{"formula": "Mg2Pd5Al", "sg": "No. 55", "case": "Cd(Mg), substitution level 1/8", "xc": "HLE17", "electronic density of states near the Fermi level (within about 0.4 eV) [states/eV per atom]": 0.221}
{"formula": "SrCa2Te3", "sg": "Immm", "case": "(001) surface, 6.8 Å film", "xc": "r2SCAN meta-GGA", "surface energy per unit area [J/m^2]": 0.77}
{"formula": "(010) HfNb2P surface", "sg": "No. 63", "case": "film 9.8 angstroms in thickness", "xc": "DFT (PBEsol)", "electronic density of states near the Fermi level (within about 0.2 eV) [states/eV per atom]": 0.834}
{"formula": "TaVSi2AsP", "sg": "No. 99", "xc": "optB88-vdW", "electronic density of states near the Fermi level (within about 0.4 eV) [states/eV per atom]": 0.267}
{"formula": "Ba2S", "sg": "No. 129", "case": "neutral V(Ba) (13-fold site), cell size N_atoms = 24", "xc": "r²SCAN+SOC", "electronic density of states near the Fermi level (within about 0.4 eV) [states/eV per atom]": 0.805}
{"formula": "Fe2CoPt3", "sg": "No. 123", "xc": "EAM (force field)", "c44 [GPa]": 91.05, "Poisson's ratio (Hill)": 0.374}
{"formula": "TiCu4", "sg": "I4/m", "xc": "OFR2", "remark": "doubtful: it includes the strain energy of another functional's geometry", "ΔH_f [eV atom⁻¹]": -0.09, "measured": "TiCu4 (Pnma): formation enthalpy -27.65 kJ/mol (calorimetry)"}
{"formula": "Ca3RhGa3Ge2", "sg": "No. 189", "xc": "HSE06 hybrid DFT", "electronic density of states near the Fermi level (within about 0.4 eV) [states/eV per atom]": 0.395}